{"formula": "nickel oxide (NiO)", "sg": "Fm-3m", "case": "(001) slab, 4.2 Å slab", "xc": "GGA-PBE", "remark": "not the ground state; doubtful", "net magnetization [μ_B/atom]": 0.88}
{"formula": "chalcopyrite CuAlS2", "sg": "I-42d", "case": "(110) surface, 3.8 Å film", "xc": "GGA-PBE", "average nearest-neighbor distance [Å]": 2.226, "slab thickness d between the centres of the outermost atoms [Å]": 2.703, "minimum nearest-neighbour distance [Å]": 2.220}
{"formula": "HgZnSTe", "sg": "Pmm2", "case": "Ga substituting for Zn, 1 in 8", "xc": "GGA-PBE", "energy of substitution [eV]": 0.67}
{"formula": "(100)-oriented VNbS4 surface", "sg": "Cmmm", "case": "4.1 Å slab", "xc": "GGA-PBE", "remark": "doubtful: it includes the strain energy of another functional's geometry", "surface formation energy [J m-2]": 0.77}
{"formula": "potassium chloride (KCl)", "case": "slab cut parallel to the (110) plane, ~9 Å thick, outermost K replaced by Rb", "xc": "GGA-PBE", "average nearest-neighbor distance [Å]": 3.154, "height difference Δz between the highest and lowest atoms [Å]": 6.811, "substituent–host NN distance in the slab [Å]": 3.176}
{"formula": "(001)-oriented PdF2-type magnesium fluoride surface", "case": "9.9 Å slab", "xc": "GGA-PBE", "remark": "doubtful: it includes the strain energy of another functional's geometry", "surface formation energy [J m-2]": 0.74}
{"formula": "(010)-oriented BaAl2Si2 surface", "sg": "Pnma", "case": "4.3 Å slab", "xc": "GGA-PBE", "surface formation energy [J m-2]": 0.77}
{"formula": "HfNCl", "sg": "Pmmn", "case": "sheet, 2 layers", "xc": "HSE03", "calculated smallest direct gap [eV]": 3.047, "lab value": "bulk HfNCl (R-3m): smallest direct gap = 4.0 eV (powder, optical spectroscopy)"}
{"formula": "Hf2CO", "sg": "R-3m", "case": "Ta replacing Hf (TaHf), site fraction 1/14", "xc": "GGA-PBEsol", "a [Å]": 3.219, "c-axis length [Å]": 15.81, "⟨d⟩ from the doped site to its 6 NNs [Å]": 2.272, "relative variation of the volume per atom [%]": -0.553}
{"formula": "CoNi3Si8", "sg": "Cmmm", "case": "Cu substituting for Ni (site 1 of 2), 1 in 6", "xc": "r²SCAN", "density of states within about 0.4 eV of the Fermi energy [states/eV per atom]": 0.224}
{"formula": "(11-20)-oriented ordered InP0.5As0.5 surface", "sg": "P3m1", "case": "4.2 Å slab", "xc": "GGA-PBEsol", "surface formation energy [J m-2]": 0.47}
{"formula": "Ru2Cu3Al5", "sg": "C2/m", "xc": "GGA-PBEsol", "minimum nearest-neighbour distance [Å]": 2.472}
{"formula": "actinium (Ac)", "sg": "Fm-3m", "case": "(110) slab, 5.9 Å slab", "xc": "r²SCAN", "average nearest-neighbor distance [Å]": 3.880, "slab thickness d between the centres of the outermost atoms [Å]": 3.830, "minimum nearest-neighbour distance [Å]": 3.830}
{"formula": "Ni2PSbS2", "sg": "P21", "xc": "GGA-PBE", "density of states within about 0.4 eV of the Fermi energy [states/eV per atom]": 0.499}
{"formula": "ScTaGaAl", "case": "slab cut parallel to the (110) plane, thickness ≈ 7 Å, indices referred to the ordered cell, In substituted for the outermost Al", "xc": "GGA-PBEsol", "density of states within about 0.2 eV of the Fermi energy [states/eV per atom]": 0.893}
{"formula": "(100)-oriented Ni6SiSe2 surface", "sg": "I4mm", "case": "5.3 Å slab", "xc": "GGA-PBEsol", "density of states within about 0.2 eV of the Fermi energy [states/eV per atom]": 0.917}
{"formula": "ordered In0.4Al0.6As", "sg": "C2", "case": "neutral As vacancy (VAs) (site 3 of 3), supercell of 40 atoms", "xc": "PBE0", "remark": "doubtful", "calculated largest energy gap near the Fermi level [eV]": 1.374, "total magnetic moment per cell [Bohr magnetons]": 1, "max. atomic spin moment ms [Bohr magnetons]": 0.065}
{"formula": "HgZnS2", "sg": "P3m1", "case": "Cl substituting for S (site 1 of 6), 1 in 18", "xc": "r²SCAN", "energy of substitution [eV]": -0.01}
{"formula": "ordered W0.25Mo0.75S2", "sg": "Cm", "case": "freestanding sheet, 2L", "xc": "PBE+D3(BJ)", "cleaving energy [J m-2]": 0.56}
{"formula": "LiBO2", "sg": "P21/c", "case": "(010) surface, 4.4 Å film", "xc": "LAK", "IP [eV]": 7.83}
{"formula": "Mg2CuZnO4", "sg": "Pmmm", "xc": "PBE+U", "remark": "doubtful: it includes the strain energy of another functional's geometry", "Mg3ZnO4–Cu3ZnO4 mixing energy (Pmmm endmembers as reference) [meV per atom]": -0.753}
{"formula": "ordered Ga0.75Al0.25Sb", "sg": "Amm2", "xc": "DFT-LDA", "remark": "doubtful: the gap is so narrow that the bands may be inverted", "reciprocal of the direction-averaged inverse hole effective mass [m_e]": 0.048}
{"formula": "In6Ga6P9SbAs2", "sg": "Pm", "xc": "PET-OMat-S (machine-learned potential)", "polycrystalline shear modulus in the Voigt-Reuss-Hill approximation [GPa]": 34.61, "VRH Young's modulus [GPa]": 87.12, "max. Γ phonon freq. (computed cell) [cm⁻¹]": 340.6, "In2Ga2P3As–In2Ga2P3Sb mixing energy (Pmm2 endmembers as reference) [meV per atom]": 2.602}
{"formula": "BeCdSi2P4", "sg": "I-4", "case": "neutral Cd vacancy (VCd), supercell of 32 atoms", "xc": "WC", "remark": "doubtful", "calculated largest energy gap near the Fermi level [eV]": 1.146}
{"formula": "WSTe", "sg": "R3m", "xc": "PBE+D3(BJ)", "a [Å]": 3.327, "c-axis length [Å]": 19.31}
{"formula": "niobium dioxide (NbO2)", "sg": "C2/m", "case": "(100) slab, 12.4 Å slab", "xc": "GGA-PBE", "average nearest-neighbor distance [Å]": 1.925, "slab thickness d between the centres of the outermost atoms [Å]": 11.97, "minimum nearest-neighbour distance [Å]": 1.790}
{"formula": "In5GaAl2P6As2", "sg": "Cm", "xc": "DFT-LDA", "reciprocal of the direction-averaged inverse hole effective mass [m_e]": 0.161, "Ga3AlP3As–In3AlP3As mixing energy (R3m endmembers as reference) [meV per atom]": 8.399}
{"formula": "Ge2PBr", "sg": "Pmn21", "case": "freestanding sheet, 2L", "xc": "DFT-LDA", "calculated smallest direct gap [eV]": 1.104}
{"formula": "zinc telluride (ZnTe)", "case": "slab cut parallel to the (10-10) plane, ~11 Å thick, outermost Te replaced by Se", "xc": "GGA-PBEsol", "calculated smallest direct gap [eV]": 1.520}
{"formula": "ordered LaSe0.75S0.25", "sg": "Pm-3m", "case": "Cl replacing S (ClS), site fraction 1/4", "xc": "MACE-MPA-0 (machine-learned potential)", "energy of substitution [eV]": 0.83}
{"formula": "(11-20)-oriented Nb3VN4 surface", "sg": "P-6m2", "case": "7.3 Å slab", "xc": "GGA-PBE", "remark": "doubtful: it includes the strain energy of another functional's geometry", "surface formation energy [J m-2]": 2.63}
{"formula": "BST50 (BaSrTi2O6)", "sg": "P4mm", "case": "neutral Ba vacancy (VBa), 40-atom cell, chemical potentials of the pure elements", "xc": "DFT-LDA", "remark": "doubtful: it includes the strain energy of another functional's geometry", "E_form [eV]": 9.52}